DFT results

## Mn2PBr (R3m), at 6 gigapascals
rev-vdW-DF2 results
mean atomic volume: 17.0 A^3/atom

## HgGaS2Cl (P2/m)
PBE results
mean atomic volume: 25.0 A^3/atom

## InGaPAs (Pmm2), +0.75% biaxial strain in the (001) plane
PBE results
mean atomic volume: 25.2 A^3/atom

## LaAu2Si2 (I4/mmm)
PET-MAD-S 1.6 (machine-learned potential) results
mean atomic volume: 19.5 A^3/atom
experimental value: volume = 19.15 Å³/atom (diffraction)

## Ga6N3P2As (P3m1), under biaxial strain of -2.4% in the (0001) plane
r2SCAN results
mean atomic volume: 15.4 A^3/atom

## ordered MoSe1.5Te0.5 (P3m1), under biaxial strain of +1.5% in the (0001) plane
LDA results
mean atomic volume: 20.9 A^3/atom

## ordered Sn0.5Si0.5Se2 (C2), under biaxial strain of -1.5% in the (010) plane
PBE results
mean atomic volume: 32.9 A^3/atom

## ordered Ga0.5Al0.5N (P3m1), under biaxial strain of -1% in the (11-20) plane
SevenNet-0 (machine-learned potential) results
mean atomic volume: 11.0 A^3/atom

## ordered PbS0.5Te0.5 (C2/m)
PBEsol results
mean atomic volume: 29.4 A^3/atom

## Si3N4 (P63/m), at 15 GPa, started as P63/m
PBEsol results
mean atomic volume: 9.9 A^3/atom
experimental value: Si3N4 (P63/m) at ambient pressure: volume = 10.39 Å³/atom (200 K, diffraction)

## LiNbS3 (R3c), +1.5% biaxial strain in the (0001) plane
PBE results
mean atomic volume: 20.0 A^3/atom

## ordered SnS1.75Se0.25 (P3m1), ε_[0001] = +3%, uniaxial
PBE+D3(BJ) results
mean atomic volume: 23.5 A^3/atom

## AuBe5-type HfNi5, at 10 gigapascals
PET-OMat-S (machine-learned potential) results
mean atomic volume: 11.7 A^3/atom

## molybdenum monocarbide (MoC) (P63/mmc)
PBE results
mean atomic volume: 10.5 A^3/atom

## ordered W0.5Mo0.5S2 (P-6m2)
PBE+D3(BJ) results
mean atomic volume: 17.3 A^3/atom

## BaPbSn2O6 (P4/mmm), -0.8% biaxial strain in the (001) plane
PBE results
mean atomic volume: 14.2 A^3/atom

## wurtzite aluminum arsenide
r2SCAN results
mean atomic volume: 22.9 A^3/atom
experimental value: AlAs (F-43m): volume = 22.67 Å³/atom (diffraction)

## ordered PtPdGe0.5Si1.5 (Pm), under biaxial strain of -3% in the (001) plane
LDA results
mean atomic volume: 14.4 A^3/atom

## Sc2CaSnO6 (R3)
PBE results
mean atomic volume: 12.8 A^3/atom

## CoFe2O4 (Fd-3m), at 10 GPa
rigid-ion Morse (force field) results
mean atomic volume: 9.8 A^3/atom

## Ga2PAs (P3m1)
GFN1-xTB (tight binding) results
mean atomic volume: 23.2 A^3/atom

## ordered InP0.25As0.25Sb0.5 (P3m1)
PBE results
mean atomic volume: 31.9 A^3/atom

## orthorhombic tridymite (SiO2) (C2221), +1% uniaxial strain along [001]
non-SCC DFTB (tight binding) results
mean atomic volume: 14.1 A^3/atom
experimental value: unstrained SiO2 (C2221): volume = 15.08 Å³/atom (diffraction)

## Sn2CGe (P3m1)
AM05 results
mean atomic volume: 22.4 A^3/atom

## Ti2ZrMoSi4 (Pm)
LDA results
mean atomic volume: 14.6 A^3/atom

## ordered Si0.5Sn0.5 (Pmma)
PBEsol results
mean atomic volume: 26.6 A^3/atom

## hexagonal titanium diboride
PBEsol results
mean atomic volume: 8.4 A^3/atom
experimental value: volume = 8.55 Å³/atom (diffraction)

## Ca2BiTaO6 (I4/m)
LDA results
mean atomic volume: 13.5 A^3/atom

## ordered W0.5Mo0.5PI (Pmc21), under biaxial strain of -3% in the (010) plane
r2SCAN+D3(BJ) results
mean atomic volume: 21.4 A^3/atom

## beta-chromium phosphate (Cmcm)
r2SCAN results
remark: not the ground state
mean atomic volume: 10.3 A^3/atom
experimental value: CrPO4 (Imma): volume = 11.74 Å³/atom (diffraction)

## Hf4CN3 (Cmmm), +3% biaxial strain in the (100) plane
PET-OMAD-S (machine-learned potential) results
mean atomic volume: 12.1 A^3/atom

## NaAlTe2 (I4/mcm)
PBEsol results
mean atomic volume: 27.8 A^3/atom